crystal  space group  measured  functional  result
ordered CsSr₀.₅Ca₀.₅Bi  Pccm, #49  -  GGA-PBE  calculated least direct gap 0.83 eV
Cu₃KNa₂Te₃  P6₃/mmc, #194  -  HSE06  calculated least direct gap 1.72 eV
BaFMnSb  P4/nmm, #129  ordered moment 3.66 μB (tetragonal ZrCuSiAs-type, for Mn, 4 K, neutron powder diffraction)  r²SCAN  largest atomic moment 4.19 μB; magnetisation 0.00 T; lead of parallel spins over the best other order -318 meV per magnetic atom
Na2CdS2  P3221  -  HSE06  calculated band gap 2.66 eV
Li3Lu2As3  R-3m  -  r2SCAN+rVV10  bulk modulus 69 GPa
ordered Hf₀.₅Zr₀.₅O₂  R-3m, #166  -  r²SCAN  volume 10.9 Å³/atom
Be₂LiO₃Rb  Cmcm, #63  -  r2SCAN+rVV10  density 2.49 g/cm³; energy above competing phases 81 meV/atom; cohesive energy 5.06 eV/atom
InMn₂Pd₄Sb  P4/mmm, #123  -  r²SCAN  shear modulus 29 GPa; Young's modulus 81 GPa